At the BLYP level, tetragonal intermetallic LuAu2 in I4/mmm shows an atomic volume of 21.6 Å³ per atom.
At the RPBE level, LiMnPO4 in Pnma shows an atomic volume of 11.5 Å³ per atom. In experiments on it, the volume is 10.81 Å³/atom (diffraction).
At the DFT-LDA level, MgZn2-type ScFe2 shows an atomic volume of 12.7 Å³ per atom. When ScFe2 (Fd-3m) is measured, the volume is 14.53 Å³/atom (diffraction).
At the PET-OMat (a learned potential that was trained on PBE), at its own relaxed structure and not DFT's level, rock-salt CsH in Fm-3m shows an atomic volume of 33.4 Å³ per atom. Measurements on CsH (Fm-3m) find a volume of 32.40 Å³/atom (diffraction).
At the RPBE level, Be2C in Fm-3m shows an atomic volume of 6.9 Å³ per atom. In the lab, it shows a volume of 6.77 Å³/atom (diffraction).
According to r2SCAN+rVV10, orthorhombic B3 N1 O10 Pb3 in Pnma has an atomic volume of 13.2 Å³ per atom. In the lab, B3 N1 O10 Pb3 (Pnma) shows a volume of 13.46 Å³/atom (293 K, diffraction).
According to r2SCAN meta-GGA, TmZn in Pm-3m has an atomic volume of 21.3 Å³ per atom. When it is measured, the volume is 21.70 Å³/atom (diffraction).
At the rVV10 level, half-Heusler lithium zinc phosphide shows an atomic volume of 16.1 Å³ per atom. Measurements on it find a volume of 16.08 Å³/atom (diffraction).